Calculated properties

orthorhombic Ag2Si2Y (space group #69); HSE06 hybrid DFT; cell volume per atom: 18.4 A^3/atom
rhombohedral CdGa4P4Se (space group #160); r2SCAN+D3(BJ)-ATM; cell volume per atom: 21.4 A^3/atom
rhombohedral O3SrTi (space group #167); r2SCAN meta-GGA; cell volume per atom: 12.0 A^3/atom; vs experimental value: O3SrTi (Pm-3m): volume 11.85 Å³/atom (diffraction)
rhombohedral Au3In2Sc2 (space group #166); MACE-MPA-0 (machine-learned potential); cell volume per atom: 21.6 A^3/atom